First-principles data

| Formula | Symmetry | System | Method | Remark | Result | measured |
|---|---|---|---|---|---|---|
| MgSi2O5 | Cmcm | - | MS0 | - | conduction-band effective mass 0.45 m_e | - |
| RhSn4 | Ccce | (1 1 0)-oriented surface, 11.1 Å thick film | MS-PBEl | - | work function 4.15 eV | - |
| Sc4Ga2O | I4/mmm | - | r²SCAN+D3(BJ)-ATM | - | average volume per atom 18.3 Å³/atom | - |
| Sc3Zr3MnSb2 | P-62m | Re_Mn center, doped with 25% rhenium | PBEsol+DMFT | - | maximum dynamically screened moment of a d shell in the paramagnetic state 1.336 μ_B; max. d-shell μ_inst 2.415 μ_B | - |
| YInBi2 | P4/mmm | (1 1 0)-oriented surface, 11.8 Å thick film | r²SCAN+rVV10 | - | DOS within ~0.2 eV of E_F 0.501 states/eV per atom | - |
| B2 CoFe | Pm-3m | In substituting for Fe, 1 in 16 | GGA-PBEsol | - | ΔE_sub 0.64 eV | - |
| TaNb4Se4 | I4/m | - | SCAN+rVV10 | doubtful: it includes the strain energy of another functional's geometry | alloy formation enthalpy from the I4/m parent compounds Nb5Se4 and Ta5Se4 -25.76 meV/atom | - |
| Ga2Al2B2As5P | C2 | - | GGA-PBEsol | doubtful: it relaxed to a cell whose proportions differ from the given one's by over 8% | enthalpy of formation -0.11 eV per atom | - |
| Hf5TiN6 | P2/m | neutral Hf vacancy (site 3 of 3), 24-atom cell | PBEsol+DMFT | - | maximum dynamically screened moment of a d shell in the paramagnetic state 0.119 μ_B; max. d-shell μ_inst 1.412 μ_B | - |
| PtCoGe | - | slab cut parallel to the (010) plane, approximately 9 Å thick, indexed in the ordered unit cell, with Ru on the outermost Co sites | HISS | - | calculated band-gap energy 0.00 eV | - |
| TiSiNbGe3 | C2 | V_Ge⁰ center (next to 6 Ge, 2 Nb, 3 Si and 3 Ti), 36 atoms per supercell, pure elements as reference | r²SCAN | - | formation enthalpy 1.29 eV | - |
| TiSnPt2Se8 | P-1 | Sb_Pt center, sublattice concentration 1/4 | PET-OMAD-S (machine-learned potential) | doubtful: it includes the strain energy of another functional's geometry | ΔE_sub 0.61 eV | - |
| MgMoN2 | P63/mmc | Mn substituting for Mg, 25% Mn | HSE | - | calculated widest DOS gap near the Fermi level E_F 1.061 eV; calculated energy separation between the highest filled and lowest empty states 1.061 eV; total spin magnetic moment of the cell 5 μ_B; maximum local spin moment 4.324 μ_B | - |
| SrCoGa5 | P4/mmm | Ge_Ga center (12-fold site), sublattice concentration 1/20 | HSE | - | DOS within ~0.4 eV of E_F 0.299 states/eV per atom | - |
| Ca2Mg6Y | P6/mmm | - | PET-OMat-S (machine-learned potential) | - | enthalpy of formation -0.06 eV per atom | - |
| SrIrCuO5 | C2/c | - | MACE-MPA-0 (machine-learned potential) | without LO-TO splitting | highest Γ-point phonon frequency 624 1/cm | - |
| Cd3SSeTe | P6_3mc | (10-10)-oriented surface, 3.8 Å thick film | HSE | - | average nearest-neighbor distance ⟨d_NN⟩ 2.554 Å; distance between the top and bottom atomic planes of the slab 2.789 Å; min. internuclear distance 2.460 Å | - |
| Ge5Si7 | P2 | Ga_Ge center (site 1 of 3), sublattice concentration 1/10 | r²SCAN | - | lattice parameter a 5.521 Å; b-axis lattice constant 5.529 Å; unit-cell edge length c 8.756 Å; average bond length at the dopant site (4 nearest neighbors) 2.413 Å; volume change per atom 0.116 % | - |
| WMoS2Se2 | - | N_S center (next to 2 Mo and 1 W) in a sheet, sublattice concentration 1/12 | r²SCAN+rVV10 | - | total spin magnetic moment of the cell 1 μ_B; maximum local spin moment 0.243 μ_B | - |
| As2Se3 | C2/m | - | HSE06+D3 | - | average volume per atom 24.5 Å³/atom | volume = 23.13 Å³/atom (diffraction) |
| L12 NbRu3 | Pm-3m | - | AM05 | - | DOS within ~0.4 eV of E_F 1.115 states/eV per atom | - |
| Zr8Ga4CN3 | P-3m1 | - | r²SCAN+rVV10 | - | DOS within ~0.4 eV of E_F 0.329 states/eV per atom | - |
| YCuAl2 | C2/m | - | r²SCAN | - | lattice parameter a 9.432 Å; b-axis lattice constant 5.445 Å; unit-cell edge length c 8.940 Å | - |
| Hf2CuGa2 | P4/mbm | - | PET-OMAD-S (machine-learned potential) | - | second-order elastic constant C44 103.8 GPa; Poisson's ratio from the Hill-averaged bulk and shear moduli 0.224; longitudinal sound speed in the polycrystalline material 4.540 km s⁻¹; polycrystalline transverse sound velocity 2.707 km s⁻¹; elastic-constant Debye temperature T_D 348.5 K | - |